Simulation summary

Ti3CaO7 (#62) by r2SCAN meta-GGA -> formation energy per atom -3.29 eV per atom
HoNaGeO4 (#62) by r2SCAN meta-GGA -> formation energy per atom -2.71 eV per atom
chromium diarsenide (#12) by r2SCAN meta-GGA -> formation energy per atom -0.09 eV per atom
NaUO2(BO3) (Pbcm) by r2SCAN meta-GGA -> formation energy per atom -2.91 eV per atom
ZnGaAsS (R3m) by r2SCAN meta-GGA -> formation energy per atom -0.68 eV per atom
HgV2(P2O7)2 (P-1) by r2SCAN+U -> formation energy per atom -2.36 eV per atom
Cu2Ba2O5 (#33) by r2SCAN meta-GGA -> formation energy per atom -1.74 eV per atom
AuNaCs2F6 (#139) by r2SCAN meta-GGA -> formation energy per atom -2.33 eV per atom
MgCrO4 (C2/m) by r2SCAN meta-GGA -> formation energy per atom -2.26 eV per atom; vs lab value: MgCrO4 (phase not stated): formation enthalpy = -318.3 kcal/mol
TaCsB2O6 (#31) by r2SCAN meta-GGA -> formation energy per atom -2.79 eV per atom
GaCu2YSr2O7 (#46) by r2SCAN meta-GGA -> formation energy per atom -2.37 eV per atom
yttrium orthoborate (#63) by r2SCAN meta-GGA -> formation energy per atom -3.38 eV per atom
Ba3V2S7 (P63) by r2SCAN+rVV10 -> formation energy per atom -1.83 eV per atom
Sr5Ge2N6 (C2/c) by r2SCAN meta-GGA -> formation energy per atom -0.81 eV per atom
RhBiO3 (#62) by r2SCAN meta-GGA -> formation energy per atom -1.07 eV per atom
MnSr2Ge2O7 (#113) by r2SCAN+U -> formation energy per atom -2.51 eV per atom
Hf4C3 (#166) by r2SCAN meta-GGA -> formation energy per atom -0.95 eV per atom
BaNb2O11P2 (#167) by r2SCAN meta-GGA -> formation energy per atom -2.87 eV per atom
ScAgCaF6 (#102) by r2SCAN meta-GGA -> formation energy per atom -3.53 eV per atom
CuZrSiP (#129) by r2SCAN meta-GGA -> formation energy per atom -0.79 eV per atom
gadolinium oxide fluoride (#166) by r2SCAN meta-GGA -> formation energy per atom -4.11 eV per atom; vs lab value: formation enthalpy = -1201 kJ/mol (powder, 298 K, oxide melt drop solution calorimetry)
LaFrF4 (#62) by r2SCAN meta-GGA -> formation energy per atom -3.94 eV per atom
Li2Sn(OH)6 (P21/c) by r2SCAN meta-GGA -> formation energy per atom -1.48 eV per atom
Pd4Nb5As4 (#87) by r2SCAN meta-GGA -> formation energy per atom -0.57 eV per atom